WMo3S8 [P-6m2] / GFN1-xTB (tight binding) (remark: doubtful: it relaxed to a cell whose proportions differ from the given one's by over 8%) / reciprocal of the direction-averaged inverse hole effective mass 0.862 m_0 / isotropic shear modulus μ (Hill approximation) 27.13 GPa / VRH Young's modulus 70.06 GPa / elastic tensor component C11 163.1 GPa / elastic tensor component C12 41.53 GPa
KCoO2 [Cmme] / DFT (LDA) / cell volume per atom 13 A^3/atom [lab value: KCoO2 (P4/nmm): volume 14.36 Å³/atom (diffraction)]
Ag3KSe2 [C2/m], +2.4% (010) biaxial strain, out-of-plane dimension fixed / DFT-PBEsol / average distance from each atom to its closest neighbor 2.750 Å / shortest Se–neighbor distance in the first coordination shell 2.593 Å / distance from selenium to the furthest atom in its first coordination sphere 2.747 Å
AsO2 [P42/mnm] / DFT-PBEsol / formation energy per atom -0.9 eV/atom [lab value: As2O4 (phase not stated): formation enthalpy -800.1 kJ/mol (298 K)]
Sr2OCl2 [Cmmm], external pressure of 1.5 GPa / DFT-PBEsol / calculated smallest direct gap 3.707 eV
Ag5CuSn2 [Immm], +2.4% biaxial strain in the (010) plane / DFT (r2SCAN) / electronic density of states near the Fermi level (within about 0.2 eV) 0.320 states/eV per atom
Ba3ZrTi2O9 [Pmm2], at 10 GPa / PW91 / electron band mass 0.96 m_0
monoclinic CoGeO3, ferromagnetic order / DFT (r2SCAN) / lattice constant a 9.681 Å / lattice constant b 9.023 Å / cell parameter along the c axis 5.146 Å / density 5.417 g/cc / conventional unit-cell parameter β 101.6 ° [lab value: CoGeO3 (monoclinic pyroxene, C2/c): a = 9.662, b = 8.993, c = 5.17 Å (300 K, powder XRD, on the paper's own axes)]
MnK2F4 [I4/mmm], under uniaxial strain of +0.75% in the [110] direction / SevenNet-l3i5+D3(BJ) (machine-learned potential) / E_strain 0.132 meV/atom / uniaxial stress (tension positive) 0.331 GPa
Ca3BiTaO7 [I4mm], at 2 GPa / PET-MAD-S 1.6+D3(BJ) (machine-learned potential) / cell volume per atom 15 A^3/atom
cubic BiLi3 [Fm-3m] / DFT (LDA) / cell volume per atom 18 A^3/atom
PdTe2 [Pa-3] / r2SCAN+rVV10 (remark: without LO-TO splitting) / maximum zone-center phonon frequency (no LO-TO splitting) 158 cm^-1
Co7Ni [Pmm2] / PET-OMat-S (machine-learned potential) / formation energy per atom 0.0 eV/atom
SnZnF6 [Pm], -1% equibiaxial strain in (100) / SevenNet-0+D3(BJ) (machine-learned potential) / cell volume per atom 13 A^3/atom [lab value: unstrained SnZnF6 (R-3): volume 13.55 Å³/atom (diffraction)]
ordered Sn0.5Si0.5O2 [C2221] / DFT-PBEsol / electron band mass 0.53 m_0
ordered GaTe0.5Se0.5, freestanding sheet, -1% uniaxial strain along the shortest lattice vector / HSE06@PBE (remark: doubtful) / electron affinity χ 4.0 eV
NbSiC2 [R3m] / DFT-PBEsol / formation energy per atom 0.1 eV/atom
ordered W0.75Mo0.25S2 [Imm2], +0.75% equibiaxial strain in (010) / PBE+D3(BJ) / reciprocal of the direction-averaged inverse hole effective mass 0.626 m_0 / E_strain 1.648 meV/atom / average in-plane stress (σ_xx + σ_yy)/2 (tensile > 0) 2.173 GPa
AuZnScC2 [P-4m2] / MACE-MPA-0 (machine-learned potential) / lowest optical-branch frequency at the BZ center (negative for an imaginary mode) -148.4 cm^-1
Sb2Se3, freestanding sheet, +1% uniaxial strain along the shortest lattice vector / DFT-PBEsol / ionization energy 5.2 eV
HfGe2SiO8 [Pm] / DFT-PBE / electron band mass 0.40 m_0
wurtzite LiF / DFT-PBEsol (remark: without LO-TO splitting) / maximum zone-center phonon frequency (no LO-TO splitting) 531 cm^-1 [lab value: LiF (Fm-3m): highest zone-centre phonon 305.2 cm⁻¹]
ordered Ti0.5Zr0.5O2 [Cmmm], constrained to the HfZrO4 lattice / PW91 / calculated smallest direct gap 1.911 eV [lab value: unstrained Ti0.5Zr0.5O2 (alloy, Pbcn): band gap 3.65 eV (diffuse reflectance at room temperature)]
Ga2MnTi [Cmmm] / DFT-PBEsol / calculated band gap 0.0 eV
SiBr3 [C2/m] / SevenNet-l3i5+D3(BJ) (machine-learned potential) (remark: without LO-TO splitting) / maximum zone-center phonon frequency (no LO-TO splitting) 537 cm^-1
t-ZrO2, -3.6% (001) biaxial strain, out-of-plane dimension fixed / hybrid DFT (HSE06) / calculated smallest direct gap 6.086 eV [lab value: ZrO2 (tetragonal, P42/nmc): smallest direct gap 5.87 eV (film, nanostructure, 5 nm layers in Al2O3 nanolaminate, Al2O3 absorption subtracted, optical transmission and reflection)]
AlGaInSb3 [Pmm2] / SCAN (remark: doubtful: it includes the strain energy of another functional's geometry) / formation energy per atom -0.2 eV/atom
Zn4C3 [R-3m] / PET-OMAD-S (machine-learned potential) / isotropic shear modulus μ (Hill approximation) 22.29 GPa / VRH Young's modulus 63.26 GPa / elastic tensor component C11 187.3 GPa / elastic tensor component C12 114.2 GPa / elastic tensor component C13 102.4 GPa / elastic tensor component C33 164.8 GPa
ZrWTe4 [Cm], external pressure of 3 GPa / r2SCAN+D3(BJ) / lattice constant a 13.53 Å / lattice constant b 3.643 Å / cell parameter along the c axis 6.377 Å / density 8.431 g/cc / average distance from each atom to its closest neighbor 2.753 Å / average Zr-site bond length (6 nearest neighbors) 2.848 Å
AgCo [R-3m] / DFT (LDA) / magnetic moment per atom 0.8 μB/atom
Ga2Zn3Pt3 [Pmm2] / DFT (r2SCAN) (remark: doubtful: it includes the strain energy of another functional's geometry) / formation energy per atom -0.4 eV/atom
NbSn3Te8 [P-6m2] / PBE+D3(BJ) / cell volume per atom 29 A^3/atom